According to r2SCAN, NiMoTi2 (Fm-3m) has a cell volume per atom of 14 Å³/atom.

At the rSCAN level, Al2PAs (I-42d) shows a cell volume per atom of 22 Å³/atom.

According to HSE06, Cs2LiAgBrCl3 (Pmm2) has a cell volume per atom of 32 Å³/atom.

According to MACE-MPA-0 (machine-learned potential), tetragonal GeS2 (I-42d) has a cell volume per atom of 25 Å³/atom. In experiments on GeS2 (I-42d), the volume is 22.88 Å³/atom (diffraction).